Calculated properties

Pmn21 Cu2HgSiS4(010) on Fm-3m PbS(111)
functional: r2SCAN+rVV10 with HSE06 band edges
remark: this method missed its lab check
conduction offset (film less substrate): -0.26 eV

monoclinic BaPd2SnS4 (space group C2, no. 5)
functional: r2SCAN shifted to the HSE06 gap
refractive index at 589 nm: 2.82

trigonal MgIrTlH6 (space group P312, no. 149), 193Ir Mössbauer parameters
functional: r2SCAN meta-GGA
quadrupole splitting (Ir): 0.86 mm/s
field gradient Vzz (Ir): 5.55 ×10²¹ V/m²
field gradient's asymmetry (Ir): 0.00

orthorhombic Ag2GeS3 (space group Cmc2_1, no. 36), based on the r2SCAN crystal structure
functional: G₀W₀@r2SCAN, plus r2SCAN's shift by spin-orbit coupling
calculated least direct gap: 1.95 eV
experimental value: smallest direct gap 2.13 eV (powder, UV-vis diffuse reflectance)

K2SrOsO6 (space group I4/m), 189Os Mössbauer spectrum
functional: r2SCAN meta-GGA
quadrupole coupling (Os): 0.85 mm/s
field gradient Vzz (Os): 1.19 ×10²¹ V/m²
field gradient's asymmetry (Os): 0.00

La3MnInS7 (space group P63)
functional: r2SCAN meta-GGA
mean field temperature: 266 K
Curie Weiss temperature: -274 K
magnon bandwidth: 27 meV
fastest magnon speed: 13 km/s
slowest magnon speed: 0.81 km/s

Ni3Pd5 (space group Cmmm)
functional: r2SCAN meta-GGA
resistivity times mean free path along worst axis: 11.4 ×10⁻¹⁶ Ω m²
spin polarisation of current: 53 %

cubic La3Ir3Sb4 (space group I-43d, no. 220), 193Ir Mössbauer parameters
functional: r2SCAN meta-GGA
quadrupole splitting (Ir): -0.92 mm/s
field gradient Vzz (Ir): -5.95 ×10²¹ V/m²
field gradient's asymmetry (Ir): 0.00